| formula | symmetry | case | theory | remark | result | expt. |
|---|---|---|---|---|---|---|
| B2 BaTe | - | 1.5 GPa | r²SCAN+D3(BJ) | - | volume 36 Å³ per atom | BaTe (Fm-3m) at ambient pressure: volume 42.62 Å³/atom (diffraction) |
| In2AlP2Bi | P-3m1 | - | DFT (PBEsol) | - | bulk modulus 69 GPa | - |
| vanadium nitride V4N3 | I4/mmm, tetragonal | - | r²SCAN+SOC | - | formation energy -1.1 eV per atom | - |
| Ta3Nb | Cmcm | - | hybrid DFT (HSE06) | doubtful: it includes the strain energy of another functional's geometry | formation energy 0.0 eV per atom | - |
| GaInNAs | Pmn21 | -2% biaxial strain in the (001) plane | MS1 | - | density of states within about 0.2 eV of the Fermi level 0.025 states/eV per atom; energy relative to the unstrained cell 6.255 meV/atom; mean in-plane stress, positive in tension -2.652 GPa | - |
| BaYCuSe3 | Cmcm | - | hybrid DFT (HSE06) | - | volume 26 Å³ per atom | - |
| tungsten vanadium telluride WVTe4 | R3m, rhombohedral | lattice fixed to that of WMoTe4 | TM | - | net magnetic moment 0.2 μB per atom | - |
| Hg3Mg2Se3Te2 | R3m, rhombohedral | -3% (0001) biaxial strain | DFT (r2SCAN) | - | energy relative to the unstrained cell 13.63 meV/atom; mean in-plane stress, positive in tension -2.405 GPa | - |